NbAs [I41md] by r2SCAN meta-GGA (remark: without LO-TO splitting) -> top optical phonon 268 cm-1; vs expt.: highest zone-centre phonon 268.2 cm⁻¹ (non-centrosymmetric body-centred tetragonal (NbAs type), single crystal, 300 K, polarized micro-Raman)
titanium monosilicide [Cmmm, orthorhombic] by DFT-LDA -> energy of formation -0.63 eV/atom; vs expt.: TiSi (Pnma): formation enthalpy -39.2 kcal/mol, or -0.85 eV/atom (298 K)
Pb2SeTe [R-3m, rhombohedral] by DFT (PBEsol) (remark: without LO-TO splitting) -> top optical phonon 123 cm-1
HfNb2O8Zr [Pmm2, orthorhombic], (001) in-plane biaxial strain of +0.75% by DFT (PBE) -> volume 11.2 Å³/atom
Ge2PbSnTe5 [P3m1, trigonal] by revPBE -> computed band gap 0.00 eV
Mg3ZnO4 [P4/mmm] by r2SCAN meta-GGA -> energy relative to the P3m1 structure -76.59 meV/atom
defect chalcopyrite zinc indium selenide, (001) in-plane biaxial strain of +1.5% by DFT (PBEsol) -> lowest optical phonon at the zone centre (negative if imaginary) 65.49 cm⁻¹
B2C6K [Amm2, orthorhombic], +1.5% [010] uniaxial strain by DFT (PBE) -> density of states within about 0.2 eV of the Fermi level 0.225 states/eV per atom, uniaxial stress, positive in tension 4.989 GPa
As2Na2Ni [Cmcm, orthorhombic] by r2SCAN meta-GGA -> density of states within about 0.2 eV of the Fermi level 0.194 states/eV per atom
CoNiSi4 [P4/mmm, tetragonal], (001) in-plane biaxial strain of -1% by DFT (PBE) -> density of states within about 0.2 eV of the Fermi level 0.191 states/eV per atom
MgS3SeZn3 [Pm, monoclinic] by GLLB-SC -> mean electron mass 0.20 m_e
cadmium fluoride, 2D slab by PBE0@PBE -> computed smallest direct gap 6.704 eV
CoO4RhV [Imma, orthorhombic] by r2SCAN meta-GGA -> computed gap between filled and empty bands at the mesh's k-points, which can be wider than the band gap (0 if under 0.1 eV) 0.62 eV
YBiAl2O6 [R32] by DFT-LDA -> computed band gap 2.39 eV
Ta3Si4C5Ge2 [Cm] by DFT (PBE) -> density of states within about 0.4 eV of the Fermi level 0.307 states/eV per atom
GeSe2Sn [Pm, monoclinic] by DFT (PBEsol) (remark: doubtful) -> shear modulus (Hill average) 23.06 GPa, Young's modulus (Hill average) 59.32 GPa, Poisson's ratio (Hill average) 0.286, longitudinal speed of sound in a polycrystal 3.614 km/s, transverse speed of sound in a polycrystal 1.978 km/s, elastic Debye temperature 225.8 K
S3O4 [Pmmm] by optB88-vdW -> computed band gap 0.00 eV
CdGeO4Sn2 [Cm, monoclinic], pressurized to 4.5 GPa by HSE06@PBE -> computed smallest direct gap 1.442 eV
Al2LaLuO6 [I-42m, tetragonal] by DFT (PBE) -> energy of formation -3.21 eV/atom
silica [C2/c, monoclinic] by DFT (PBE) -> volume 15.5 Å³/atom; vs expt.: volume 17.22 Å³/atom (diffraction)
VFeBr6, sheet, -1.6% biaxial strain in its plane by DFT (PBEsol) (remark: not the ground state) -> density of states within about 0.2 eV of the Fermi level 1.471 states/eV per atom, spin polarisation near the Fermi level 12.04 %, largest spin moment on one atom 3.548 μB, energy relative to the unstrained cell 2.205 meV/atom, mean in-plane stress, positive in tension -0.574 N/m
BaCaO6Ti2 [Fm-3m, cubic], (001) in-plane biaxial strain of -2.4% by DFT (PBEsol) -> density 5.255 g/cm³, mean distance to the nearest neighbour 2.087 Å, shortest distance from Ba to its first shell of neighbours 2.705 Å, longest distance from Ba to its first shell of neighbours 2.762 Å, strain normal to the (001) plane 1.658 %
C2Ge8SiSn [Cm, monoclinic] by PET-MAD-S 1.6 (machine-learned potential) -> volume 19.4 Å³/atom
orthorhombic BiNiO3 [Pnma], +1% biaxial strain in the (001) plane by CHGNet 0.3.0 (machine-learned potential) -> volume 11.9 Å³/atom